Computed values

Al8P7As (R3m) by DFT-r2SCAN => cell length a 3.891 angstrom, c 76.26 angstrom, density ρ 2.529 g cm⁻³, mean nearest-neighbour (NN) spacing 2.376 angstrom
TaW2Mo3 (P4/mmm, tetragonal) by DFT-r2SCAN => cell length a 3.175 angstrom, c 9.553 angstrom, density ρ 14.42 g cm⁻³, mean nearest-neighbour (NN) spacing 2.741 angstrom
ScTiP2 (R-3m, rhombohedral) by DFT-r2SCAN => cell length a 3.621 angstrom, c 17.92 angstrom, density ρ 3.789 g cm⁻³, mean nearest-neighbour (NN) spacing 2.545 angstrom, shortest Sc–neighbor distance in the first coordination shell 2.620 angstrom, longest center-to-vertex distance in the Sc coordination polyhedron 2.620 angstrom
SnSiGe2 (Pmc2_1, orthorhombic) by DFT-PBEsol => cell length a 4.085 angstrom, lattice parameter b 7.115 angstrom, c 6.763 angstrom, density ρ 4.934 g cm⁻³, mean nearest-neighbour (NN) spacing 2.457 angstrom
MgZn3S2Te2 (C2, monoclinic) by DFT-HSE06 => cell length a 12.97 angstrom, lattice parameter b 5.847 angstrom, c 5.869 angstrom, density ρ 4.488 g cm⁻³, mean nearest-neighbour (NN) spacing 2.455 angstrom, β (conventional cell) 116.2 deg
AgZnInSe3 (Cm, monoclinic) by DFT-r2SCAN => cell length a 13.93 angstrom, lattice parameter b 4.155 angstrom, c 6.018 angstrom, density ρ 5.549 g cm⁻³, mean nearest-neighbour (NN) spacing 2.500 angstrom, mean bond length at the Se site for 4-fold coordination 2.575 angstrom
In3AlSbP3 (Pmm2) by DFT-r2SCAN => cell length a 4.231 angstrom, lattice parameter b 8.387 angstrom, c 5.972 angstrom, density ρ 4.593 g cm⁻³, mean nearest-neighbour (NN) spacing 2.501 angstrom
CuSeO3 (copper selenite) (P-1, triclinic), under 2 GPa pressure by r2SCAN+D3(BJ) (remark: not the ground state) => cell length a 3.696 angstrom, lattice parameter b 5.405 angstrom, c 6.838 angstrom, density ρ 4.923 g cm⁻³, mean nearest-neighbour (NN) spacing 1.755 angstrom, shortest O–neighbor distance in the first coordination shell 1.677 angstrom
W2Mo2Se5Te3 (P3m1, trigonal) by r2SCAN+rVV10 => cell length a 3.389 angstrom, c 27.07 angstrom, density ρ 8.247 g cm⁻³, mean nearest-neighbour (NN) spacing 2.583 angstrom
Pt7Ni2 (P-31m, trigonal), (11-20) biaxial strain, ε = +2.4% by DFT-r2SCAN => cell length a 4.827 angstrom, c 6.820 angstrom, density ρ 18.32 g cm⁻³, mean nearest-neighbour (NN) spacing 2.698 angstrom, shortest Ni–neighbor distance in the first coordination shell 2.691 angstrom, longest center-to-vertex distance in the Ni coordination polyhedron 2.833 angstrom
güggenite (MgCu2O3) by DFT-r2SCAN => cell length a 4.021 angstrom, lattice parameter b 9.351 angstrom, c 3.179 angstrom, density ρ 5.540 g cm⁻³, mean bond length at the Mg site for 6-fold coordination 2.107 angstrom [experiment: a = 4, b = 9.35, c = 3.19 Å (diffraction, on the paper's own axes)]
Ga3AlPAs3 (P3m1) by DFT-HSE06 => cell length a 3.969 angstrom, c 13.07 angstrom, density ρ 4.581 g cm⁻³, mean nearest-neighbour (NN) spacing 2.423 angstrom, shortest Al–neighbor distance in the first coordination shell 2.439 angstrom, longest center-to-vertex distance in the Al coordination polyhedron 2.466 angstrom
TiNbW2N4 (Pmm2, orthorhombic) by DFT-r2SCAN => cell length a 2.832 angstrom, lattice parameter b 2.889 angstrom, c 9.977 angstrom, density ρ 11.48 g cm⁻³, mean nearest-neighbour (NN) spacing 2.160 angstrom
Ta5Pt (Cmmm) by DFT-PBEsol => cell length a 4.582 angstrom, lattice parameter b 13.44 angstrom, c 3.325 angstrom, density ρ 17.84 g cm⁻³, mean nearest-neighbour (NN) spacing 2.780 angstrom
GaAlP2 (P-4m2, tetragonal), under 1.5 GPa pressure by DFT-r2SCAN => cell length a 3.844 angstrom, c 5.427 angstrom, density ρ 3.286 g cm⁻³, mean nearest-neighbour (NN) spacing 2.352 angstrom, shortest Ga–neighbor distance in the first coordination shell 2.354 angstrom, longest center-to-vertex distance in the Ga coordination polyhedron 2.354 angstrom
BeCdGeS3O (P1) by DFT-r2SCAN => cell length a 5.249 angstrom, lattice parameter b 5.531 angstrom, c 5.782 angstrom, density ρ 3.875 g cm⁻³, mean nearest-neighbour (NN) spacing 1.949 angstrom, shortest Be–neighbor distance in the first coordination shell 1.574 angstrom
In4AlSb3P2 (Cm, monoclinic), (001) biaxial strain, ε = -0.5% by DFT-r2SCAN => cell length a 22.60 angstrom, lattice parameter b 4.379 angstrom, c 6.236 angstrom, density ρ 5.100 g cm⁻³, mean nearest-neighbour (NN) spacing 2.577 angstrom, shortest Al–neighbor distance in the first coordination shell 2.364 angstrom
IrSF (P3m1, trigonal) by HSE06+D3 => cell length a 3.343 angstrom, c 4.888 angstrom, density ρ 8.538 g cm⁻³, mean nearest-neighbour (NN) spacing 2.247 angstrom, shortest Ir–neighbor distance in the first coordination shell 2.244 angstrom, longest center-to-vertex distance in the Ir coordination polyhedron 2.254 angstrom
SrPdP (P6_3/mmc, hexagonal) by DFT-r2SCAN => cell length a 4.134 angstrom, c 8.936 angstrom, density ρ 5.652 g cm⁻³, mean nearest-neighbour (NN) spacing 2.681 angstrom
GeSn2Te3 (P-3m1, trigonal) by DFT-PBEsol => cell length a 4.347 angstrom, c 10.71 angstrom, density ρ 6.562 g cm⁻³, mean nearest-neighbour (NN) spacing 3.057 angstrom
NaPSe3 (C2/m, monoclinic) by DFT-HSE06 => cell length a 11.79 angstrom, lattice parameter b 8.185 angstrom, c 6.909 angstrom, density ρ 3.490 g cm⁻³, mean nearest-neighbour (NN) spacing 2.344 angstrom, β (conventional cell) 123.8 deg
Zr2TaNbGe2 (Immm, orthorhombic), (001) biaxial strain, ε = -3% by DFT-r2SCAN => cell length a 3.728 angstrom, lattice parameter b 3.778 angstrom, c 15.17 angstrom, density ρ 9.349 g cm⁻³, mean nearest-neighbour (NN) spacing 2.714 angstrom, shortest Nb–neighbor distance in the first coordination shell 2.654 angstrom
Li2SiO3 (lithium metasilicate) (Cmc2_1, orthorhombic) by DFT-r2SCAN => cell length a 9.354 angstrom, lattice parameter b 5.354 angstrom, c 4.654 angstrom, density ρ 2.564 g cm⁻³, mean nearest-neighbour (NN) spacing 1.718 angstrom [experiment: a = 9.394, b = 5.404, c = 4.649 Å (298 K, diffraction, on the paper's own axes), density 2.48 g/cm³]
Ga4AlP4As (Imm2, orthorhombic), (010) biaxial strain, ε = -0.8% by DFT-r2SCAN => cell length a 3.859 angstrom, lattice parameter b 3.907 angstrom, c 27.26 angstrom, density ρ 4.078 g cm⁻³, mean nearest-neighbour (NN) spacing 2.363 angstrom, shortest Ga–neighbor distance in the first coordination shell 2.355 angstrom
3R-WS2 (R3m) by HSE06+D3 => cell length a 3.144 angstrom, c 18.93 angstrom, density ρ 7.623 g cm⁻³, mean nearest-neighbour (NN) spacing 2.391 angstrom, shortest W–neighbor distance in the first coordination shell 2.391 angstrom, longest center-to-vertex distance in the W coordination polyhedron 2.391 angstrom [experiment: a = 3.16, c = 18.45 Å (3R), density 7.73 g/cm³ (3R)]
α-GeSe (Pnma), +0.5% uniaxial strain along [010] by r2SCAN+rVV10 => cell length a 11.01 angstrom, lattice parameter b 3.822 angstrom, c 4.515 angstrom, density ρ 5.299 g cm⁻³, mean nearest-neighbour (NN) spacing 2.553 angstrom, shortest Se–neighbor distance in the first coordination shell 2.553 angstrom [experiment: GeSe (orthorhombic Pnma): a = 10.828, b = 3.834, c = 4.382 Å (300 K, Pnma setting, powder XRD, on the paper's own axes); unstrained GeSe (orthorhombic, Pnma): density 5.56 g/cm³]
NbIr (P4/mmm, tetragonal) by DFT-r2SCAN => cell length a 2.861 angstrom, c 3.871 angstrom, density ρ 14.94 g cm⁻³, mean nearest-neighbour (NN) spacing 2.800 angstrom, shortest Nb–neighbor distance in the first coordination shell 2.800 angstrom, longest center-to-vertex distance in the Nb coordination polyhedron 2.861 angstrom [experiment: a = 2.848, c = 3.863 Å (diffraction), density 15.2 g/cm³ (L1_0)]
YAgO2 (P63/mmc), at 16 GPa by DFT-r2SCAN => cell length a 3.341 angstrom, c 12.19 angstrom, density ρ 6.446 g cm⁻³, mean nearest-neighbour (NN) spacing 2.045 angstrom, shortest Y–neighbor distance in the first coordination shell 2.198 angstrom, longest center-to-vertex distance in the Y coordination polyhedron 2.198 angstrom
La2Ni2AsP (P-6m2, hexagonal) by DFT-r2SCAN => cell length a 4.083 angstrom, c 8.251 angstrom, density ρ 6.985 g cm⁻³, mean nearest-neighbour (NN) spacing 2.605 angstrom
YRuGa (P-6m2, hexagonal) by DFT-r2SCAN => cell length a 4.330 angstrom, c 3.602 angstrom, density ρ 7.374 g cm⁻³, mean nearest-neighbour (NN) spacing 2.694 angstrom
Hf2SSeTe2 (P3m1) by r2SCAN+D3(BJ) => cell length a 3.820 angstrom, c 25.78 angstrom, density ρ 7.375 g cm⁻³, mean nearest-neighbour (NN) spacing 2.714 angstrom
CaLaPd2As2 (P-3m1, trigonal), under uniaxial strain of +1.2% in the [11-20] direction by DFT-r2SCAN => cell length a 4.302 angstrom, c 8.138 angstrom, density ρ 6.830 g cm⁻³, mean nearest-neighbour (NN) spacing 2.720 angstrom, shortest As–neighbor distance in the first coordination shell 2.494 angstrom, longest center-to-vertex distance in the As coordination polyhedron 2.500 angstrom